DFT results

Experiment gives CuI (F-43m) a formation enthalpy of -67.78 kJ/mol (298 K). At the PET-OMAD-S (machine-learned potential) level, CuI in Cmcm shows a ΔE<sub>f</sub> of 0.03 eV/atom.
At the PET-MAD-S 1.6 (machine-learned potential) level, W<sub>2</sub>Nb<sub>2</sub>CN in P4mm shows a ΔE<sub>f</sub> of -0.61 eV/atom.
In the lab, GaRu (Pm-3m) shows a formation enthalpy of -70.8 kJ/mol (give or take 0.024, by direct synthesis calorimetry). At the DFT-LDA level, B2 GaRu in Pm-3m shows a ΔE<sub>f</sub> of -0.30 eV/atom.
According to PET-MAD-S 1.6 (machine-learned potential), Al<sub>2</sub>GaP<sub>3</sub> in P3m1 has a ΔE<sub>f</sub> of -0.67 eV/atom.